crystal & symmetry & system & functional & remark & result & experimental value \\
\hline
(100) NbAu4 surface & #87 & film 9.6 angstroms in thickness & MS-PBEl & - & mean density of states in a window of roughly ±0.2 eV centred on EF 0.613 states/eV per atom & - \\
BaTi2Nb2O6 & #65 & nitrogen at the oxygen position (6-fold site), site fraction 1/18 & HSE06 hybrid DFT & doubtful: it includes the strain energy of another functional's geometry & substitutional energy 3.28 eV & - \\
Al2InSi3C3N3 & #157 & - & SCAN+rVV10 & - & formation energy from the elements -0.75 eV per atom & - \\
Ti5WRu4 & P4/mmm & (101) surface, 9.0 Å film & HSE06 hybrid DFT & - & calculated electronic band gap 0.00 eV & - \\
Zr4FeCu3 & P4/mmm & (110) surface, 6.8 Å film & HSE06 hybrid DFT & doubtful & WF 3.76 eV & - \\
Nb2W2S7Te & #1 & - & DFT-LDA & - & mean density of states in a window of roughly ±0.4 eV centred on EF 0.490 states/eV per atom & - \\
Cr5MnSi2 & #115 & - & HSE06 hybrid DFT & - & mean density of states in a window of roughly ±0.4 eV centred on EF 0.484 states/eV per atom & - \\
Pt7Cu & Fm-3m & Mg substituting for Cu, 1 in 4 & PET-OMat-S (machine-learned potential) & - & substitutional energy -2.08 eV & - \\
(001) Ti2AlO5 surface & #63 & film 9.7 angstroms in thickness & optPBE-vdW & - & WF 3.60 eV & - \\
Y5Ir2Sb & #69 & neutral antimony monovacancy, 32 atoms per supercell, pure elements as reference & HSE06 hybrid DFT & doubtful: it includes the strain energy of another functional's geometry & formation energy E_f 3.29 eV & - \\
Ba2PbB6O12 & #148 & neutral lead antisite on the barium site, 42 atoms per supercell, pure elements as reference & HSE06 hybrid DFT & - & formation energy E_f 4.79 eV & - \\
WP4 & #15 & tellurium at the phosphorus position (next to 2 P and 2 W), site fraction 1/24 & mBEEF & doubtful: it includes the strain energy of another functional's geometry & substitutional energy 2.34 eV & - \\
L12 AgCu3 & - & - & MACE-MPA-0 (machine-learned potential) & - & longitudinal sound speed in the polycrystalline material 4.364 km s⁻¹; isotropic aggregate VS 2.152 km s⁻¹; Debye temperature from elastic wave velocities 301.6 K & - \\
Cr4Al & I4/m & - & HSE03 & - & calculated electronic band gap 0.00 eV & - \\
(100) KLiZnTe2 surface & #119 & film 8.7 angstroms in thickness & r2SCAN meta-GGA & - & EA 3.04 eV & - \\
(100) YSc2N3 surface & #129 & film 9.8 angstroms in thickness & HSE06 hybrid DFT & - & calculated electronic band gap 1.37 eV & - \\
KMg2Zn2Bi3 & R-3m & - & HSE06 hybrid DFT & - & calculated electronic band gap 0.16 eV & - \\
Sr2RuH6 & #225 & - & WC & - & atomic volume 11.9 A^3/atom & volume = 12.19 Å³/atom (diffraction) \\
LaRhSi2 & #15 & yttrium at the lanthanum position, site fraction 1/8 & DFT (PBEsol) & - & mean density of states in a window of roughly ±0.4 eV centred on EF 0.539 states/eV per atom & - \\
Sr2Cu2ZrSe5 & C2/m & neutral Se interstitial, 30-atom cell, from the pure elements & optB88-vdW & doubtful: it includes the strain energy of another functional's geometry & formation energy E_f 1.55 eV & - \\
(110) Ti2Pt2GaSb surface & #122 & film 6.4 angstroms in thickness & DFT (PBEsol) & - & WF 4.29 eV & - \\
ordered NbAs0.5P0.5 & #1 & molybdenum at the niobium position (site 1 of 4), site fraction 1/12 & r²SCAN+rVV10 & - & calculated occupied-unoccupied gap 0.000 eV & - \\
(110) Nb4VMn5 surface & #123 & film 4.2 angstroms in thickness & WC & doubtful & mean density of states in a window of roughly ±0.2 eV centred on EF 1.224 states/eV per atom; DOS spin polarization near EF -29.52 %; largest on-site spin moment 2.220 Bohr magnetons & - \\
(001) CrRh2Te4 surface & #12 & film 11.8 angstroms in thickness & DFT (PBEsol) & - & mean density of states in a window of roughly ±0.2 eV centred on EF 0.783 states/eV per atom; DOS spin polarization near EF 3.73 %; largest on-site spin moment 2.632 Bohr magnetons & - \\